Simulation summary

Crystal & Space group & System & lab value & Theory & Result \\
\hline
AuTe2I & Pmma & - & volume 30.24 Å³/atom (diffraction) & MACE-MPA-0 (machine-learned potential) & average volume per atom 34.1 Å³/atom \\
oP10-iron tetraboride & - & -2.4% (100) biaxial strain, out-of-plane dimension fixed & - & DFT (PBEsol) & D(E) averaged from about 0.2 eV below to about 0.2 eV above E$_{F}$ 0.319 states/eV per atom; elastic strain energy 21.40 meV/atom; average in-plane stress (tensile positive) -21.09 GPa \\
tetragonal WAs & I4$_{1}$md, No. 109 & using the TaAs cell parameters & - & hybrid DFT (HSE06) & calculated band gap 0.00 eV \\
cubic Pt$_{2}$MnGa & Fm$\bar{3}$m, No. 225 & using the Co$_{2}$MnGa cell parameters & - & DFT (PBEsol) & D(E) averaged from about 0.2 eV below to about 0.2 eV above E$_{F}$ 0.621 states/eV per atom; average electron speed at the Fermi level 4.445 10⁵ m/s; spin polarisation near the Fermi level -38.69 %; C11 440.4 GPa; C12 669.5 GPa; C44 240.9 GPa \\
hexagonal boron nitride & P$\bar{6}$m2, No. 187 & +1.5% [11$\bar{2}$0] uniaxial strain & unstrained BN (F-43m): volume 5.91 Å³/atom (diffraction) & GFN1-xTB (tight binding) & average volume per atom 9.3 Å³/atom \\
hexagonal TaCo$_{6}$Ge$_{6}$ & P6/mmm, No. 191 & -1% [1$\bar{1}$00] uniaxial strain & - & DFT (PBE) & average lateral strain 0.233 % \\
tetragonal LaMn$_{4}$Ga$_{8}$ & I4/mmm, No. 139 & - & - & PET-OMat-S (machine-learned potential) & C44 47.06 GPa; Poisson's ratio (Hill) 0.232; polycrystalline longitudinal sound velocity 4.388 km s⁻¹; polycrystalline transverse sound velocity 2.593 km s⁻¹; elastic Debye temperature θ$_{D}$ 338.8 K \\
hexagonal AgBGe & P6$_{3}$/mmc, No. 194 & - & - & PET-OMAD-S (machine-learned potential) & lowest ω$_{opt}$(Γ) (< 0 if imaginary) -67.53 cm^-1 \\
orthorhombic ordered Si$_{0.5}$Ge$_{0.5}$ & Pmm2, No. 25 & +2.4% biaxial strain parallel to (001) & - & Tersoff (force field) & elastic strain energy 11.13 meV/atom; average in-plane stress (tensile positive) 3.400 GPa \\
orthorhombic Nd$_{2}$NiO$_{4}$ & Fmmm, No. 69 & - & Nd2NiO4 (Cmce): volume 13.00 Å³/atom (diffraction) & DFT (PBEsol) & average volume per atom 12.2 Å³/atom \\
Sr2V3Ag2O10 & Fmm2 & - & - & DFT (r2SCAN) & maximum atom-resolved spin moment 0.910 μB \\
monoclinic ordered Ga$_{0.25}$Al$_{0.75}$P$_{0.5}$As$_{0.5}$ & Pm, No. 6 & - & - & GW (G0W0@PBE) & calculated band gap 2.08 eV \\
In4GaP2As3 & Imm2 & +2% biaxial strain in the (100) plane & - & DFT (PBE) & elastic strain energy 7.344 meV/atom; average in-plane stress (tensile positive) 2.152 GPa \\
wurtzite cadmium sulphide & P6$_{3}$mc, No. 186 & shear strain of +6.75% between the [0001] and [1$\bar{1}$00] directions & unstrained CdS (wurtzite, P63mc): electron mass 0.21 m_e (300 K) & DFT (PBEsol) & conduction-band effective mass 0.12 m₀ \\
tetragonal Sb$_{2}$Sr$_{2}$CdFe$_{2}$O$_{8}$ & I4/mmm, No. 139 & - & - & PBE+D3(BJ) & mass density 6.154 g/cc; mean nearest-neighbour distance 2.110 Å; lattice parameter a 3.667 Å; c 30.93 Å; average nearest-neighbor distance at the 8-coordinate Cd site 2.455 Å \\
wurtzite ZnTe & P63mc & - & ZnTe (P63mc): band gap 2.3 eV (nanostructure, micro-photoluminescence of single nanowires at room temperature) & DFT (PBE) & calculated band gap 1.51 eV \\